Computed values

Li2PdH4 (lithium palladium hydride) (Cmce) by r2SCAN → ΔHf -0.3 eV/atom
TlAuHfTe3 (thallium gold hafnium telluride) (P21/m) by HSE06 → computed band-gap energy 0.8 eV
In3Sn4P3Se4 (P1) by r2SCAN → magnetic moment 0.0 μ_B/atom
CuNiF6 (copper nickel fluoride) (R-3) by r2SCAN+U → magnetic moment 0.1 μ_B/atom
RbSrAs (P-6m2) by r2SCAN+rVV10 → cell volume per atom 42 Å3/atom
ZrBrCl (P-6m2), temperature: 300 by r2SCAN+rVV10 → lattice thermal conductivity along the most conductive direction at 300 K (dispersion-corrected r2SCAN) 26.5 W/mK, minimum principal component of κph(300 K) from the BTE at the r²SCAN level 1.00 W/mK, lattice thermal conductivity anisotropy κ_max/κ_min at 300 K (dispersion-corrected r2SCAN) 26.5, isotopically pure average lattice thermal conductivity at 300 K (r2SCAN, BTE) 19.04 W/mK, mean relative phonon linewidth at 300 K (dispersion-corrected r2SCAN) 0.5 %, off-diagonal share of the lattice thermal conductivity at 300 K from r2SCAN Boltzmann transport 0.0 %
TlIO3 (R3m) by r2SCAN+rVV10 → ΔHf -0.6 eV/atom; vs measured: formation enthalpy = -267.4 kJ/mol (298.15 K, evaluated thermochemical data)
CsKO (C2/m) by vdW-DF3-opt2 → ΔHf -1.1 eV/atom
InTiNbO6 (indium titanium niobium oxide) (P42) by r2SCAN → computed minimum direct band gap 2.73 eV
Mg2SbN3 (C2/m) by r2SCAN → computed Kane energy at the minimum direct band gap 2.72 eV
Zr2Si2SbTe (P4mm) by PBEsol → ρ(300 K) for 8 nm × 8 nm wire 42.0 μΩ·cm
Hg2Zn2S3O12 (C2/c) by DD-r2SCANH with spin-orbit coupling → difference between the lowest direct and fundamental band gaps (E_dir − Eg) in DD-r2SCANH 0.17 eV